Computed values

r²SCAN gives Al₂Ta₃C (P4₁32, No. 213) a volume per atom of 14.7 A^3/atom.
r²SCAN predicts that NbSiP (P4/nmm) has a volume per atom of 15.2 A^3/atom.
r²SCAN gives Zr₂TlS₄ (P2₁/m, No. 11) a volume per atom of 26.0 A^3/atom.
r²SCAN gives Ni₁₅MgLa₄₇N (Cm, No. 8) (no spin) a volume per atom of 30.1 A^3/atom.
r²SCAN gives Al₁₄O₂₂ (C2/m, No. 12) (no spin) a volume per atom of 10.2 A^3/atom.
r2SCAN+rVV10 predicts that ZnP₂ (P4₂/ncm, No. 138) has a volume per atom of 19.3 A^3/atom. In the lab, ZnP2 (P43212) shows a volume of 19.82 Å³/atom (diffraction).
r²SCAN predicts that Cu₅KS₃ (Cmcm, No. 63) has a volume per atom of 18.0 A^3/atom.
r²SCAN gives Cd₂Ca₆As₂S₅ (R-3m, No. 166) a volume per atom of 23.6 A^3/atom.
B3LYP gives Zn₁₁Cd₁₁NaBO₂₄ (P1, No. 1) a volume per atom of 13.9 A^3/atom.
r2SCAN+rVV10 gives In₂SeS (P3m1, No. 156) a volume per atom of 32.2 A^3/atom.
r²SCAN gives InLuF₆ (R-3, No. 148) a volume per atom of 17.3 A^3/atom.
r2SCAN+U gives MnHgTeO₆ (P312, No. 149) a volume per atom of 12.3 A^3/atom.
r²SCAN predicts that Zn₂CdF₆ (Pnma, No. 62) has a volume per atom of 12.1 A^3/atom.
r²SCAN gives Nb₂Zr₄Sc₄KC₉F₂ (R-3m, No. 166) a volume per atom of 13.0 A^3/atom.
r²SCAN predicts that InPd₅Mn₂ (Pbam, No. 55) has a volume per atom of 15.5 A^3/atom.
r²SCAN predicts that InAs₃O₆ (P-1, No. 2) has a volume per atom of 17.3 A^3/atom.
r²SCAN gives SnZn₂Au₉Ca₂ (C222, No. 21) a volume per atom of 19.3 A^3/atom.
r2SCAN+rVV10 predicts that BeZnGaAlSbAsTe2 (R3m) has a volume per atom of 25.4 A^3/atom.
r²SCAN predicts that Cs₂H (P4₂/mnm, No. 136) has a volume per atom of 50.8 A^3/atom.
PBEsol gives Nb9Rh26Pd9 (Cm) a volume per atom of 14.3 A^3/atom.
r²SCAN predicts that Pd5Tl3 (Pmma) has a volume per atom of 18.5 A^3/atom.
r²SCAN gives InNi₅KN₂ (P4/mmm, No. 123) a volume per atom of 14.2 A^3/atom.
r²SCAN gives SnTi₂B₂ (P-6m2, No. 187) a volume per atom of 12.8 A^3/atom.
r²SCAN gives AlZnPS (Pmn2₁, No. 31) a volume per atom of 20.0 A^3/atom.
r2SCAN+U predicts that CdMnO2 (R-3m) has a volume per atom of 12.0 A^3/atom.
r²SCAN gives Ti₁₀KO₂N₉ (R-3m, No. 166) a volume per atom of 9.9 A^3/atom.
r²SCAN gives InPt₃K (P6₃/mmc, No. 194) a volume per atom of 29.4 A^3/atom.
HSE06 predicts that Be₂SrP₂ (I4/mmm, No. 139) has a volume per atom of 16.7 A^3/atom.
r²SCAN gives Th₂CaGe₂ (P4/mbm, No. 127) a volume per atom of 26.9 A^3/atom.
r2SCAN+rVV10 predicts that BiTa₆O₃₀As₅ (P-4, No. 81) has a volume per atom of 12.3 A^3/atom.
r²SCAN gives Ca2Cu2Si (I4/mmm) a volume per atom of 20.6 A^3/atom.
r2SCAN+U+rVV10 gives Co₂O₃ (I-4m2, No. 119) a volume per atom of 11.5 A^3/atom.